Formula & Space group & Case & Theory & Remark & Highest zone-center phonon [cm⁻¹] & experiment \\
\hline
SiSn & Fm-3m & - & DFT-r2SCAN & without LO-TO splitting & 185 & - \\
magnesium zinc oxide (Mg$_{2}$Zn$_{3}$O$_{5}$) & Imm2 & - & DFT-PBEsol & without LO-TO splitting & 577 & - \\
double perovskite cesium silver indium bromide & Fm$\bar{3}$m & at 6 GPa & DFT-PBE & without LO-TO splitting & 216 & - \\
YAl4N5 & R-3m & - & SevenNet-0 (machine-learned potential) & without LO-TO splitting & 740 & - \\
yttrium calcium selenide (Y$_{2}$CaSe$_{4}$) & Fd$\bar{3}$m & - & DFT-PBEsol & without LO-TO splitting & 222 & - \\
magnesium beryllium arsenide (MgBe$_{2}$As$_{2}$) & P$\bar{3}$m1 & - & PET-OMat-S (machine-learned potential) & without LO-TO splitting & 450 & - \\
Ca$_{2}$SbPO$_{6}$ & Fm$\bar{3}$m & at 4 GPa & MACE-MPA-0 (machine-learned potential) & without LO-TO splitting & 838 & - \\
lithium tantalum niobium oxide (Li$_{2}$TaNbO$_{6}$) & R$\bar{3}$ & -1.2% axial strain in the [0001] direction & DFT-PBEsol & without LO-TO splitting & 896 & - \\
NbSiC$_{2}$ & P6$_{3}$mc & - & DFT-PBEsol & without LO-TO splitting & 706 & - \\
BiNiO3 & R3c & - & PET-OMAD-S (machine-learned potential) & without LO-TO splitting & 544 & - \\
InAlPAs & Pmm2 & -0.5% uniaxial strain along [001] & DFT-PBEsol & without LO-TO splitting & 400 & - \\
Al-Rh-Cu compound AlRhCu$_{2}$ & P4/mmm & - & DFT-PBE & without LO-TO splitting & 288 & - \\
zinc-blende GaN & F-43m & - & DFT (LDA) & without LO-TO splitting & 552 & highest zone-centre phonon = 552 cm⁻¹ \\
lead hafnium tin oxide (Pb$_{2}$HfSnO$_{6}$) & P4/mmm & - & MACE-MPA-0 (machine-learned potential) & without LO-TO splitting & 753 & - \\
rubidium palladium telluride (Rb$_{2}$PdTe$_{2}$) & Immm & -1.5% isotropic strain within the (001) plane & PET-OMat-S (machine-learned potential) & without LO-TO splitting & 194 & - \\
yttrium scandium indium nitride (YSc$_{2}$InN$_{4}$) & I4/mmm & - & MACE-MPA-0 (machine-learned potential) & without LO-TO splitting & 543 & - \\
hexagonal delafossite YCuO$_{2}$ & - & at 12 GPa & DFT-PBE & without LO-TO splitting & 775 & - \\
Cd2AsBr & - & sheet & DFT-PBE & doubtful: the k-mesh, or the interpolation on it, may be too coarse; without LO-TO splitting & 196 & - \\
Al$_{2}$AsBi & R3m & - & PET-OMAD-S (machine-learned potential) & without LO-TO splitting & 338 & - \\
tin silicide (SnSi$_{3}$) & R3m & +1.5% axial strain in the [0001] direction & DFT-PBEsol & without LO-TO splitting & 453 & - \\
Sn$_{3}$Si$_{2}$GeSe$_{12}$ & P1 & - & SevenNet-0 (machine-learned potential) & without LO-TO splitting & 387 & - \\
ScAl2N3 & P3m1 & on the lattice of GaAl2N3 & PET-OMat-S (machine-learned potential) & without LO-TO splitting & 834 & - \\
Ge$_{2}$S$_{3}$Se & P3m1 & - & PBE+D3(BJ) & without LO-TO splitting & 392 & - \\
GaAl$_{2}$AsSb$_{2}$ & P3m1 & -2.25% biaxial (0001) strain at constant perpendicular cell length & DFT (LDA) & without LO-TO splitting & 375 & - \\